At the DFT (PBEsol) level, SnSi<sub>4</sub>CGe<sub>4</sub> (R3m, No. 160) shows a cell volume per atom of 20.3 A^3/atom. According to DFT (r2SCAN), CaAgAs (P6<sub>3</sub>/mmc, No. 194) has a cell volume per atom of 22.4 A^3/atom. In the lab, CaAgAs (P-62m) shows a volume of 21.32 Å³/atom (diffraction). According to DFT (PBEsol), ZnHgAsBr (R3m) has a cell volume per atom of 26.8 A^3/atom. According to SCAN, ordered Mg<sub>0.75</sub>Hg<sub>0.25</sub>O (Cmmm, No. 65) has a cell volume per atom of 10.7 A^3/atom.